Computed values

crystal & symmetry & case & measured & functional & low-frequency dielectric constant \\
\hline
α-Zn2V2O7 & C2/c & +1.5% shear strain between [010] and [100] & unstrained Zn2V2O7 (C2/c): static permittivity = 9.67 (polycrystal, microwave dielectric measurement) & r²SCAN & 9.4 \\